dysprosium iron antimonide (DyFe4Sb12) [Im-3, cubic]
functional: PBE
formation energy from the elements: -0.16 eV per atom

auricupride (AuCu3)
functional: PW91
formation energy from the elements: -0.03 eV per atom
expt.: formation enthalpy = -28.45 kJ/mol (quoted from Orr)

Co2PSb [P-6m2, hexagonal]
functional: PET-OMat-S (machine-learned potential)
formation energy from the elements: -0.22 eV per atom

Rb2SnBrClI4 [I4mm]
functional: PET-MAD-S 1.6 (machine-learned potential)
formation energy from the elements: -1.32 eV per atom

magnesium cadmium zinc telluride (Mg2CdZnTe4) [P3m1, trigonal]
functional: PBEsol
formation energy from the elements: -0.59 eV per atom

FeAg [Cmmm]
functional: MACE-MPA-0 (machine-learned potential)
formation energy from the elements: 0.45 eV per atom

HfSnGeSiO8 [P2, monoclinic]
functional: MACE-MPA-0 (machine-learned potential)
formation energy from the elements: -2.48 eV per atom

barium cerium ruthenium oxide (Ba2CeRuO6) [Fm-3m, cubic]
functional: PBEsol
formation energy from the elements: -2.59 eV per atom

AlBNP [P-6m2, hexagonal]
functional: PBE+D3(BJ)
formation energy from the elements: -0.46 eV per atom

Zr2S3Se [P3m1, trigonal]
functional: PET-MAD-S 1.6 (machine-learned potential)
remark: doubtful: it includes the strain energy of another functional's geometry
formation energy from the elements: -1.76 eV per atom

intermetallic Cd5Al3 [Amm2, orthorhombic]
functional: PBEsol
formation energy from the elements: 0.13 eV per atom

Cd3SSeTe [P3m1]
functional: PBE+D3(BJ)
remark: doubtful: it includes the strain energy of another functional's geometry
formation energy from the elements: -0.48 eV per atom

Sn4S5Se3 [Cm, monoclinic], Cm-type order, 50% pairs of dissimilar atoms
functional: LDA
formation energy from the elements: -0.43 eV per atom

Sc7GaN8 [R-3m]
functional: PET-OMat-S (machine-learned potential)
formation energy from the elements: -1.72 eV per atom

bismuth gallium oxide (BiGaO3) [R-3c, rhombohedral]
functional: r2SCAN+D3(BJ)
remark: doubtful: it includes the strain energy of another functional's geometry
formation energy from the elements: -1.63 eV per atom

Cu8O3S [P-42m]
functional: MACE-MPA-0 (machine-learned potential)
formation energy from the elements: -0.39 eV per atom

vanadium molybdenum chloride (VMoCl6) [P-31m, trigonal]
functional: rVV10
formation energy from the elements: -1.25 eV per atom

zinc tin oxide (ZnSnO3) [Pnma, orthorhombic]
functional: SevenNet-l3i5 (machine-learned potential)
formation energy from the elements: -1.48 eV per atom

titanium tungsten oxide (TiWO5) [Pmc21, orthorhombic]
functional: rev-vdW-DF2
formation energy from the elements: -2.49 eV per atom

AlB4N4P [Cm, monoclinic]
functional: r2SCAN
remark: doubtful: it includes the strain energy of another functional's geometry
formation energy from the elements: -0.78 eV per atom

HfTiTe4 [Pc]
functional: PBE
formation energy from the elements: -0.56 eV per atom

vanadium iron nitride (VFeN2) [P-4m2, tetragonal]
functional: r2SCAN
remark: doubtful: it includes the strain energy of another functional's geometry
formation energy from the elements: -0.52 eV per atom

platinum cobalt silicide (PtCoSi) [F-43m, cubic]
functional: optB88-vdW
remark: doubtful: it includes the strain energy of another functional's geometry
formation energy from the elements: -0.43 eV per atom

NbSi5C6 [P3m1, trigonal]
functional: RPBE
remark: doubtful: it includes the strain energy of another functional's geometry
formation energy from the elements: -0.10 eV per atom

cesium rubidium iron oxide (Cs4Rb2Fe2O5) [C2/m, monoclinic]
functional: PBE+U
formation energy from the elements: -1.44 eV per atom

LuTaPtZn [P4mm]
functional: r2SCAN
formation energy from the elements: -0.45 eV per atom

tin hafnium sulfide (SnHfS4) [P3m1, trigonal]
functional: PBE+D3(BJ)
formation energy from the elements: -1.11 eV per atom

SnGeO4 [Pmn21, orthorhombic]
functional: PBEsol
formation energy from the elements: -1.74 eV per atom

B2Te5 [I4/m, tetragonal]
functional: PBE
formation energy from the elements: 0.19 eV per atom

infinite-layer CaCuO2
functional: PBE
formation energy from the elements: -1.79 eV per atom

tungsten tin niobium sulfide (WSn2NbS8) [P3m1, trigonal]
functional: LDA
remark: doubtful: it includes the strain energy of another functional's geometry
formation energy from the elements: -0.61 eV per atom

lithium bismuth telluride (Li3BiTe4) [I-42m, tetragonal]
functional: r2SCAN
remark: doubtful: it includes the strain energy of another functional's geometry
formation energy from the elements: -0.57 eV per atom